{"compound": "Fe6InSn", "space_group": "P4/mmm", "method": "DFT (PBEsol)", "magnetic moment [μB per atom]": 1.61}
{"compound": "Sr2MnWO6", "space_group": "P21/c", "system": "+2.4% biaxial strain in the (100) plane, other dimensions held", "method": "DFT (PBEsol)", "remark": "not the ground state", "largest local spin magnetic moment μ_spin [μ_B]": 4.219, "ΔE vs. the undeformed cell [meV/atom]": 13.05, "mean in-plane stress σ_∥ (positive = tensile) [GPa]": 6.598, "experimental value": "unstrained Sr2MnWO6 (P21/c): ordered moment = 4.54 μB (for Mn, 2.4 K, neutron powder diffraction)"}
{"compound": "Cu2 La1 Na1 P2", "space_group": "P-3m1", "method": "DFT (PBEsol)", "density of electronic states g(E) within roughly 0.2 eV on either side of the Fermi level [states/eV per atom]": 0.136}
{"compound": "Hf3NbC2Si2", "space_group": "P3m1", "method": "hybrid DFT (HSE06)", "calculated band gap E_g [eV]": 0.00}
{"compound": "Co7 Fe2", "space_group": "P-62m", "method": "optPBE-vdW", "remark": "doubtful: it includes the strain energy of another functional's geometry", "ΔH_f [eV per atom]": 0.06}
{"compound": "paramontroseite VO2", "method": "hybrid DFT (HSE06)", "remark": "doubtful", "calculated band gap E_g [eV]": 0.83, "experimental value": "VO2 (phase not stated): band gap = 0.6 eV (approximate value)"}
{"compound": "Cr1 Mo2 N4 Ru1", "space_group": "P-3m1", "method": "MACE-MPA-0 (machine-learned potential)", "remark": "doubtful: the cell is unstable against strain in DFT", "elastic constant C44 [GPa]": 123.4, "VRH Poisson's ratio": 0.312, "v_L (polycrystal) [km s⁻¹]": 7.761, "shear sound speed (polycrystalline) [km s⁻¹]": 4.057, "Debye temperature (elastic) [K]": 636.9}
{"compound": "RaCrS2", "space_group": "P4/nmm", "system": "spins alternating (110) planes", "method": "HSE03", "largest local spin magnetic moment μ_spin [μ_B]": 3.463}